KBiSeTe (space group R3m), Sb substituting for Se, 1 in 7 / optB88-vdW (remark: doubtful: the moment doesn't fit the electron count, so bands are partly filled on this k-mesh) / calculated widest band gap in the vicinity of the Fermi level: 0.847 eV / calculated energy gap between occupied and unoccupied states: 0.000 eV
monoclinic Mg$_{10}$NiRh$_{11}$P$_2$ (space group Cm, monoclinic) / GGA-PBEsol / density of electronic states g(E) within roughly 0.4 eV on either side of the Fermi level: 0.352 states/eV per atom
NbW5Mo2 (space group C2/m), neutral H interstitial, 24-atom cell / LDA / density of electronic states g(E) within roughly 0.4 eV on either side of the Fermi level: 0.489 states/eV per atom
tetragonal Zr$_2$NiAl$_8$ (space group P4/mmm, tetragonal), neutral antisite zirconium on the aluminum sublattice (site 2 of 3), 44-atom cell / TM / density of electronic states g(E) within roughly 0.4 eV on either side of the Fermi level: 0.384 states/eV per atom
orthorhombic CaLa$_3$Pt$_2$ (space group Pmc2$_1$, orthorhombic) / GGA-PBEsol / θ$_D$ from the mean sound velocity: 153.2 K
tetragonal Cu$_2$CdSiS$_4$ (space group I$\bar{4}$2m, tetragonal), mercury at the cadmium position, 1 in 5 / HSE / calculated widest band gap in the vicinity of the Fermi level: 2.121 eV / calculated energy gap between occupied and unoccupied states: 2.121 eV; vs expt.: undoped Cu2CdSiS4 (wurtz-stannite, Pmn21): band gap 2.45 eV (300 K, indirect)
tetragonal Ni$_3$Sb (100) (space group I4/mmm, tetragonal), 9.2 Å film / HSE (remark: doubtful: it includes the strain energy of another functional's geometry) / surface energy: 1.9 J/m^2
DyTiGe, (001) surface slab, about 8 Å thick, with Er for the outermost Dy / GGA-PBEsol / electron work function: 2.9 eV
hexagonal Sc$_2$Co$_3$Si (space group P6$_3$/mmc, hexagonal), neutral scandium vacancy, 36-atom cell, from the pure elements / r2SCAN+rVV10 (remark: doubtful: it includes the strain energy of another functional's geometry) / formation energy E$_f$: 3.1 eV
hexagonal ScCo$_6$Ge$_4$Si$_2$ (10$\bar{1}$1) (space group P6/mmm, hexagonal), 11.2 Å film / vdW-DF3-opt2 (remark: doubtful: it includes the strain energy of another functional's geometry) / surface energy: 2.0 J/m^2
Hf4InGaN2 (space group P-6m2), (11-20) surface, 4.8 Å film / HSE / electron work function: 3.6 eV
Pd5Sn (space group C2/m), Pt substituting for Pd (site 3 of 3), 1 in 30 / GGA-PBEsol / density of electronic states g(E) within roughly 0.4 eV on either side of the Fermi level: 0.818 states/eV per atom
monoclinic La$_6$CuSe$_5$ (010) (space group C2/m, monoclinic), 19.1 Å film / HSE / density of electronic states g(E) within roughly 0.2 eV on either side of the Fermi level: 0.436 states/eV per atom
hexagonal titanium(IV) sulfide (TiS$_2$) (space group P6$_3$mc, hexagonal) / LDA (remark: doubtful: it includes the strain energy of another functional's geometry) / enthalpy of formation: -1.4 eV atom⁻¹; vs expt.: TiS2 (P-3m1): formation enthalpy -407 kJ/mol (powder, thermochemical tables of Kubaschewski et al.)
rhombohedral Hf$_2$NbTi$_2$C$_5$ (space group R$\bar{3}$m, rhombohedral), silver at the titanium position, 1 in 8 / r2SCAN+SOC (remark: doubtful: it includes the strain energy of another functional's geometry) / ΔE$_{sub}$: 7.7 eV
Sn2PtSe6 (space group R-3), sheet, 2 layers / r2SCAN+rVV10 (remark: doubtful: two programs disagree under rev-vdW-DF2) / hole eff. mass (directional harmonic avg.): 1.512 m₀
tetragonal MgWRh$_6$ (space group P4/mmm, tetragonal), neutral antisite tungsten on the rhodium sublattice (site 1 of 2), 32-atom cell / HISS / density of electronic states g(E) within roughly 0.4 eV on either side of the Fermi level: 0.461 states/eV per atom
rhombohedral ScGaO$_3$ (space group R3, rhombohedral), neutral native gallium interstitial, 40-atom cell, from the pure elements / HSE (remark: doubtful: it includes the strain energy of another functional's geometry) / formation energy E$_f$: 3.8 eV
trigonal Mg$_3$Pd$_4$Al$_2$ (10$\bar{1}$0) (space group P$\bar{3}$m1, trigonal), 11.3 Å film / r2SCAN+rVV10 (remark: doubtful: it includes the strain energy of another functional's geometry) / surface energy: 1.6 J/m^2
monoclinic Au$_4$AgGa (space group P2/m, monoclinic) / GGA-PBEsol / atomic volume: 17 Å³/atom
monoclinic Ti$_3$V$_2$CrC$_6$ (space group C2/m, monoclinic), scandium at the titanium position (site 1 of 2), 1 in 6 / GGA-PBEsol / density of electronic states g(E) within roughly 0.4 eV on either side of the Fermi level: 0.423 states/eV per atom / spin polarization near E$_F$: 0.75 % / total spin magnetic moment of the cell: 0.152 Bohr magnetons
monoclinic VSnS$_4$ (001) (space group P2$_1$/c, monoclinic), 6.2 Å film / r²SCAN / calculated band gap E$_g$: 0.8 eV
tetragonal KLiZnTe$_2$ (space group I$\bar{4}$m2, tetragonal), neutral antisite tellurium on the zinc sublattice, 25-atom cell, from the pure elements / GGA-PBEsol / formation energy E$_f$: 2.1 eV
Nb2Mo2C3 (space group C2/m), Sc substituting for Nb, 1 in 8 / GGA-PBEsol / density of electronic states g(E) within roughly 0.4 eV on either side of the Fermi level: 0.389 states/eV per atom